According to HSE06, Cs2ClO4Br (I-42m) has a calculated direct band gap of 5.31 eV.
According to HSE06, scandium sesquioxide (P-3m1) has a calculated direct band gap of 5.66 eV and a ρ_calc of 4.18 g/cm^3. Experimentally, Sc2O3 (Ia-3) has a band gap of 6.3 eV. Experimentally, Sc2O3 (cubic, Ia-3) has a density of 3.864 g/cm³ (298 K).
At the HSE06 level, LiYW2O8 (P2/c) shows a calculated direct band gap of 5.23 eV.
At the HSE06 level, CdLi5O3 (P2/m) shows a calculated direct band gap of 2.06 eV, a ρ_calc of 3.38 g/cm^3 and a decomposition energy ΔEd (compound minus competing phases) of 41 meV atom⁻¹.
At the HSE06 level, AgYS2 (I4_1md) shows a calculated direct band gap of 3.10 eV, a ρ_calc of 4.90 g/cm^3 and a decomposition energy ΔEd (compound minus competing phases) of 21 meV atom⁻¹.
According to HSE06, Cu4HfS3 (P-43m) has a calculated direct band gap of 1.49 eV, a ρ_calc of 6.73 g/cm^3 and a decomposition energy ΔEd (compound minus competing phases) of 205 meV atom⁻¹.
At the HSE06 level, Na2PbTeO6 (R-3) shows a calculated direct band gap of 1.97 eV and a ρ_calc of 6.50 g/cm^3.
According to HSE06, PdRb2C2 (P-31m) has a calculated direct band gap of 2.67 eV. When PdRb2C2 (P-3m1) is measured, the smallest direct gap is 2.77 eV (powder, diffuse reflectance).
According to HSE06, ZnMgO2 (P-6m2) has a calculated direct band gap of 3.81 eV, a ρ_calc of 4.52 g/cm^3 and a decomposition energy ΔEd (compound minus competing phases) of 56 meV atom⁻¹. In the lab, ZnMgO2 (alloy, P63mc) shows a band gap of 4.5 eV (film).
According to HSE06, CsClF2 (R-3m) has a calculated direct band gap of 5.80 eV and a ρ_calc of 3.69 g/cm^3.
According to HSE06, AgLuTe2 (P3m1) has a calculated direct band gap of 2.50 eV.
According to r2SCAN, SnTiLi2S4 (Cm) has a calculated direct band gap of 1.68 eV.
According to HSE06+D3, La2GeI2 (R-3m) has a calculated direct band gap of 0.67 eV, a ρ_calc of 5.66 g/cm^3 and a decomposition energy ΔEd (compound minus competing phases) of -5 meV atom⁻¹.
According to HSE06, GeAs2Te4 (R-3m) has a calculated direct band gap of 0.67 eV.
According to r2SCAN, actinium(III) chloride (P6_3/m) has a calculated direct band gap of 5.66 eV.
At the HSE06 level, CuLiRb2Te2 (P-4m2) shows a calculated direct band gap of 2.09 eV.
At the HSE06 level, MoCsO2F3 (Imma) shows a calculated direct band gap of 5.31 eV, a ρ_calc of 3.93 g/cm^3 and a decomposition energy ΔEd (compound minus competing phases) of -51 meV atom⁻¹. In the lab, MoCsO2F3 (phase not stated) shows a density of 4.21 g/cm³ (X-ray density, powder X-ray diffraction).
According to HSE06, Bi3NaO4Br2 (Amm2) has a calculated direct band gap of 3.83 eV.
At the HSE06 level, CoSiP3 (P2_1) shows a calculated direct band gap of 0.84 eV.
According to r2SCAN+rVV10, CsHgBrCl2 (P4/mbm) (no spin) has a calculated direct band gap of 1.61 eV.
At the HSE06 level, germanium(II) bromide (P-3) shows a calculated direct band gap of 3.12 eV.
At the HSE06 level, CaSnAs2O8 (C2/m) shows a calculated direct band gap of 4.41 eV.
According to HSE06, Li4BaSb2 (R-3m) has a calculated direct band gap of 1.69 eV.
At the HSE06 level, AgCa2Cl5 (Cm) shows a calculated direct band gap of 5.24 eV.